DFT-r2SCAN run on Li₃H₂F (P3̄m1) (remark: without LO-TO splitting) finished: ω_max(Γ) = 1144 cm^-1
DFT-r2SCAN run on KHClF (Ima2) (remark: without LO-TO splitting) finished: ω_max(Γ) = 2652 cm^-1
r2SCAN+rVV10 run on alpha-AlF₃ (remark: without LO-TO splitting) finished: ω_max(Γ) = 697 cm^-1
r2SCAN+rVV10 run on K₂PdSeS (C2/m) (remark: without LO-TO splitting) finished: ω_max(Γ) = 302 cm^-1
r2SCAN+rVV10 run on MoO₃·H₂O (Cmc2₁) (remark: without LO-TO splitting) finished: ω_max(Γ) = 3477 cm^-1
DFT-r2SCAN run on cobalt scandium oxide Co₃ScO₆ (C2/m) (remark: without LO-TO splitting) finished: ω_max(Γ) = 654 cm^-1
r2SCAN+rVV10 run on Pd₂TeCl₂ (C2/c) (remark: without LO-TO splitting) finished: ω_max(Γ) = 319 cm^-1
r2SCAN+rVV10 run on Ba₂(IO₃)(OH)₃ (P31m) (remark: without LO-TO splitting) finished: ω_max(Γ) = 3752 cm^-1
DFT-r2SCAN run on cubic ZrO₂ (remark: without LO-TO splitting) finished: ω_max(Γ) = 575 cm^-1 [lab value: ZrO2 (monoclinic, P21/c): highest zone-centre phonon = 757 cm⁻¹ (highest Raman-active mode, Raman spectroscopy)]
DFT-HSE06 run on GeSO₄ (Pnma) (remark: without LO-TO splitting) finished: ω_max(Γ) = 1211 cm^-1
r2SCAN+rVV10 run on thallium gold chloride TlAuCl₄ (I4₁/a) (remark: without LO-TO splitting) finished: ω_max(Γ) = 346 cm^-1
DFT-r2SCAN run on geikielite (MgTiO₃) (remark: without LO-TO splitting) finished: ω_max(Γ) = 717 cm^-1 [lab value: highest zone-centre phonon = 714 cm⁻¹ (powder, 293 K, Raman spectroscopy)]
r2SCAN+D4 run on WTe₂O₇ (Pmn2₁) (remark: without LO-TO splitting) finished: ω_max(Γ) = 945 cm^-1
r2SCAN+rVV10 run on Pb₂HgO₂I₂ (C2/m) (remark: without LO-TO splitting) finished: ω_max(Γ) = 504 cm^-1
r2SCAN+rVV10 run on K2BeF4 (Pnma) (remark: without LO-TO splitting) finished: ω_max(Γ) = 882 cm^-1
r2SCAN+rVV10 run on potassium sodium aluminum selenide KNaAl₂Se₄ (C2) (remark: without LO-TO splitting) finished: ω_max(Γ) = 428 cm^-1